First-principles data

We ran MACE-MPA-0+D3(BJ) (machine-learned potential) on the (110) surface of half-Heusler ScAuSn (F-43m) (9.2 Å film) and found that its surface energy per unit area is 1.47 J m⁻².

When a neutral C vacancy (site 1 of 8) in TiSiC2 (P3m1) (48-atom cell, from the pure elements) is calculated with PET-OMat-S (machine-learned potential), the defect formation energy is 0.69 eV.

When a (110) film of CuCl (about 9 Å thick, with I for the outermost Cl) is calculated with PBE+D3(BJ), the electron affinity is 3.70 eV.

When a nanosheet of monoclinic SnHfSe₄ (P2/m, monoclinic) (3 layers thick) is calculated with DFT (LDA), the DOS within ~0.2 eV of EF is 0.296 states/eV per atom.

When a nitrogen dopant on an oxygen site (3-fold site) in M'-type yttrium orthotantalate (site fraction 1/16) is calculated with DFT (r2SCAN), the total spin magnetic moment of the cell is 1 Bohr magnetons and the maximum site-projected spin moment is 0.532 Bohr magnetons.

We ran DFT (PBE) on a sulfur dopant on a chlorine site in monoclinic BaPCl (Cc, monoclinic) (with 12.5% sulfur and -3% equibiaxial strain parallel to (001) in the ordered crystal's frame) and found that its maximum site-projected spin moment is 0.262 Bohr magnetons.

When rhombohedral GeSi₃ (R3m, rhombohedral) is calculated with SevenNet-l3i5 (machine-learned potential), the volume is 21.2 Å3/atom.

Measurements on MnP (Pnma) find an ordered moment of 1.29 μB (for Mn). When orthorhombic manganese monophosphide (Pnma, orthorhombic) is calculated with RPBE, the DOS within ~0.2 eV of EF is 0.539 states/eV per atom, the spin polarization near the Fermi level is -43.81 % and the maximum site-projected spin moment is 1.425 Bohr magnetons.

When a neutral Si vacancy in B20 CoSi (P213) (32-atom cell) is calculated with DFT (r2SCAN) (remark: doubtful: the moment doesn't fit the electron count, so bands are partly filled on this k-mesh), the total spin magnetic moment of the cell is 5.189 Bohr magnetons and the maximum site-projected spin moment is 0.858 Bohr magnetons.

We ran MACE-MPA-0 (machine-learned potential) on a neutral selenium vacancy (next to 2 Bi and 4 Sb) in a sheet of Bi₃Sb₃Se₄Te₅ (30-site supercell, all Δμ = 0 relative to the elemental phases) and found that its defect formation energy is 1.38 eV.

When Pd (Fm-3m) is calculated with DFT (PBEsol), the DOS within ~0.4 eV of EF is 1.616 states/eV per atom.

When trigonal GaB₂Al₃As₆ (P31m, trigonal) is calculated with DFT (PBEsol) (remark: doubtful), the average electron effective mass is 0.11 m_e.

When a neutral tantalum vacancy in trigonal MoTaSSe₃ (P3m1, trigonal) (calculated in a cell of 24 atoms) is calculated with PBE+D3(BJ), the average outward displacement of the defect's nearest neighbors is -0.006 angstrom and the greatest distance moved by any host atom is 0.081 angstrom.

We ran DFT (PBEsol) on ZrTiC (R3m) and found that its volume is 14.7 Å3/atom.

When Mg2CdHgI8 (Pm) is calculated with revPBE+D3, the theoretical band gap Eg is 2.11 eV.

When a nanosheet of BiSb₃Se₄Te₂ is calculated with HSEsol, the ionization energy is 6.04 eV.